First-principles data

Crystal; Space group; Method; Result; observed
magnetite (Fe3O4); Fd-3m; GGA-PBE; "longitudinal wave velocity vl 6.82 km s⁻¹; transverse sound velocity vt 3.23 km s⁻¹; Debye temperature (ΘD) 494 K"; longitudinal speed of sound 7.38 km/s (magnetite), transverse speed of sound 3407 m/s, or 3.407 km/s (magnetite, inverse spinel, single crystal, isotropic aggregate average from single-crystal constants, GHz ultrasonic interferometry), Debye temperature 334 K (300 to 800 K, effective value for Fe on tetrahedral A site only, from recoil-free fraction, Mössbauer line areas)
α-CsCl; Pm-3m; BLYP; "longitudinal wave velocity vl 2.35 km s⁻¹; transverse sound velocity vt 1.23 km s⁻¹; Debye temperature (ΘD) 112 K"; longitudinal speed of sound 2.839 km/s (CsCl structure, polycrystal, derived from elastic constants and density, VRH average), transverse speed of sound 1.585 km/s (CsCl structure, polycrystal, derived from elastic constants and density, VRH average), Debye temperature 168 K (CsCl structure, from elastic constants, near 0 K)
zinc-blende BP; F-43m; rVV10; "longitudinal wave velocity vl 11.3 km s⁻¹; transverse sound velocity vt 7.45 km s⁻¹; Debye temperature (ΘD) 1061 K"; Debye temperature 980 K (sphalerite, approximate)
hcp Hf; P63/mmc; AM05; "longitudinal wave velocity vl 3.73 km s⁻¹; transverse sound velocity vt 2.05 km s⁻¹; Debye temperature (ΘD) 244 K"; longitudinal speed of sound 3671 m/s (hcp, 293 K), transverse speed of sound 2000 m/s, or 2 km/s (hcp), Debye temperature 252 K (low-temperature value)
Na; Im-3m; vdW-DF2; "longitudinal wave velocity vl 3.30 km s⁻¹; transverse sound velocity vt 1.57 km s⁻¹; Debye temperature (ΘD) 146 K"; longitudinal speed of sound 3310 m/s, or 3.31 km/s (293 K), transverse speed of sound 1.7 km/s (293 K), Debye temperature 157 K (single crystal, crystalline state)
bcc V; -; r2SCAN+rVV10; "longitudinal wave velocity vl 6.10 km s⁻¹; transverse sound velocity vt 2.19 km s⁻¹; Debye temperature (ΘD) 302 K"; longitudinal speed of sound 6015 m/s (bcc, polycrystal), transverse speed of sound 2780 m/s (bcc), Debye temperature 390 K (bcc, mean value)
FeSi2; Cmce; BEEF-vdW; "longitudinal wave velocity vl 8.42 km s⁻¹; transverse sound velocity vt 5.10 km s⁻¹; Debye temperature (ΘD) 724 K"; Debye temperature 630 K (0 K, calorimetric, heat capacity)
A15 Nb3Ir; -; rVV10; "longitudinal wave velocity vl 5.62 km s⁻¹; transverse sound velocity vt 3.02 km s⁻¹; Debye temperature (ΘD) 382 K"; Debye temperature 409 K (polycrystal, calorimetric, low-temperature specific heat)
beta-brass (CuZn); Pm-3m; DFT-LDA; "longitudinal wave velocity vl 4.79 km s⁻¹; transverse sound velocity vt 2.08 km s⁻¹; Debye temperature (ΘD) 265 K"; Debye temperature 288 K (from elastic constants, low-temperature elastic constants)
rock-salt AgBr; -; PBE+D3; "longitudinal wave velocity vl 3.03 km s⁻¹; transverse sound velocity vt 1.24 km s⁻¹; Debye temperature (ΘD) 142 K"; longitudinal speed of sound 3.06 km/s (low temperature, LA phonon velocity near zone centre), Debye temperature 144 K (298 K, calorimetric, fitted to room-temperature data)
rock-salt LaN; -; SCAN; "longitudinal wave velocity vl 5.78 km s⁻¹; transverse sound velocity vt 3.25 km s⁻¹; Debye temperature (ΘD) 407 K"; Debye temperature 300 K (B1, calorimetric, computed per mole of metal atoms only, low-temperature specific heat)
α-Ca; -; AM05; "longitudinal wave velocity vl 4.20 km s⁻¹; transverse sound velocity vt 2.26 km s⁻¹; Debye temperature (ΘD) 212 K"; longitudinal speed of sound 4180 m/s (fcc (A1), 348 K), transverse speed of sound 2.49 km/s, Debye temperature 230 K (fcc, low-temperature value)
A15 Nb3Au; -; r2SCAN+rVV10; "longitudinal wave velocity vl 5.03 km s⁻¹; transverse sound velocity vt 2.49 km s⁻¹; Debye temperature (ΘD) 312 K"; Debye temperature 280 K (A15, calorimetric)
CdI2-type NiTe2; -; vdW-DF-cx; "longitudinal wave velocity vl 3.74 km s⁻¹; transverse sound velocity vt 2.03 km s⁻¹; Debye temperature (ΘD) 236 K"; -
BaMn2Sb2; I4/mmm; LAK; "longitudinal wave velocity vl 3.30 km s⁻¹; transverse sound velocity vt 1.81 km s⁻¹; Debye temperature (ΘD) 189 K"; Debye temperature 207 K (tetragonal ThCr2Si2-type, calorimetric, PPMS calorimetry)
beta-GaS; -; LAK; "longitudinal wave velocity vl 4.40 km s⁻¹; transverse sound velocity vt 2.39 km s⁻¹; Debye temperature (ΘD) 249 K"; Debye temperature 215 K (hexagonal)
L10 PtHg; -; AM05; "longitudinal wave velocity vl 3.50 km s⁻¹; transverse sound velocity vt 1.50 km s⁻¹; Debye temperature (ΘD) 195 K"; PtHg (tetragonally distorted cubic, P4/mmm): Debye temperature 206 K (from recoil-free fraction, two-phase PtHg + Hg2Pt sample, 199Hg Mössbauer spectroscopy)
Yb; Fm-3m; optB86b-vdW; "longitudinal wave velocity vl 2.03 km s⁻¹; transverse sound velocity vt 1.15 km s⁻¹; Debye temperature (ΘD) 104 K"; "Yb (fcc, Fm-3m): longitudinal speed of sound 1820 m/s; Yb (phase not stated): Debye temperature 120 K (calorimetric, low-temperature limit)"
Cs2CuCl4; Pnma; r²SCAN; "longitudinal wave velocity vl 2.44 km s⁻¹; transverse sound velocity vt 1.18 km s⁻¹; Debye temperature (ΘD) 121 K"; -
grossular (Ca3Al2Si3O12); -; r²SCAN; "longitudinal wave velocity vl 9.36 km s⁻¹; transverse sound velocity vt 5.49 km s⁻¹; Debye temperature (ΘD) 831 K"; longitudinal speed of sound 9.33 km/s (from the bulk and shear moduli), transverse speed of sound 5.5 km/s (from the shear modulus), Debye temperature 819 K (298 K, from elastic constants)
Si; -; r2SCAN+D3; "longitudinal wave velocity vl 9.01 km s⁻¹; transverse sound velocity vt 5.43 km s⁻¹; Debye temperature (ΘD) 657 K"; longitudinal speed of sound 8.4 km/s (298 K), transverse speed of sound 5.84 km/s, Debye temperature 640 K
Cu3Au-type HfRh3; -; r²SCAN; "longitudinal wave velocity vl 5.51 km s⁻¹; transverse sound velocity vt 3.06 km s⁻¹"; -
YNi2B2C; I4/mmm; rev-vdW-DF2; "longitudinal wave velocity vl 6.86 km s⁻¹; transverse sound velocity vt 3.50 km s⁻¹; Debye temperature (ΘD) 525 K"; Debye temperature 501 K (single crystal, 77 K, from elastic constants, from ultrasonic single-crystal elastic constants)
trogtalite (CoSe2); -; revPBE; "longitudinal wave velocity vl 4.88 km s⁻¹; transverse sound velocity vt 2.87 km s⁻¹; Debye temperature (ΘD) 368 K"; Debye temperature 345 K (calorimetric, low-temperature specific heat)
Au; -; BEEF-vdW; "longitudinal wave velocity vl 2.80 km s⁻¹; transverse sound velocity vt 0.997 km s⁻¹; Debye temperature (ΘD) 126 K"; longitudinal speed of sound 3.24 km/s (polycrystal, 295 K), transverse speed of sound 1.2 km/s (approximate), Debye temperature 170 K (3-layer polytype, calorimetric, Debye curve fitted where Cm = half of 3R)
TiRh3; Pm-3m; AM05; "longitudinal wave velocity vl 6.47 km s⁻¹; transverse sound velocity vt 3.66 km s⁻¹; Debye temperature (ΘD) 502 K"; Debye temperature 526 K (calorimetric)
GaAs; -; LAK; "longitudinal wave velocity vl 5.13 km s⁻¹; transverse sound velocity vt 3.17 km s⁻¹; Debye temperature (ΘD) 359 K"; longitudinal speed of sound 5150 m/s, transverse speed of sound 3.35 km/s (300 K), Debye temperature 362 K (273.2 K, calorimetric)
B20 FeGe; P213; optB88-vdW; "longitudinal wave velocity vl 5.52 km s⁻¹; transverse sound velocity vt 3.02 km s⁻¹; Debye temperature (ΘD) 429 K"; Debye temperature 390 K (cubic B20, single crystal, calorimetric, low-temperature specific heat)
BaMn2As2; I4/mmm; LAK; "longitudinal wave velocity vl 3.91 km s⁻¹; transverse sound velocity vt 2.22 km s⁻¹; Debye temperature (ΘD) 247 K"; Debye temperature 246 K (tetragonal ThCr2Si2-type, calorimetric, low-temperature heat capacity)
RbC8; Fddd; r²SCAN; "longitudinal wave velocity vl 8.98 km s⁻¹; transverse sound velocity vt 5.40 km s⁻¹; Debye temperature (ΘD) 350 K"; Debye temperature 361.9 K (calorimetric, low-temperature calorimetry)
pyrite-type PtAs2; -; revPBE+D3; "longitudinal wave velocity vl 5.12 km s⁻¹; transverse sound velocity vt 2.94 km s⁻¹; Debye temperature (ΘD) 371 K"; Debye temperature 325 K (approximate)
A15 Cr3Ir; -; r²SCAN; "longitudinal wave velocity vl 5.34 km s⁻¹; transverse sound velocity vt 3.12 km s⁻¹; Debye temperature (ΘD) 436 K"; Debye temperature 449 K (calorimetric, specific heat)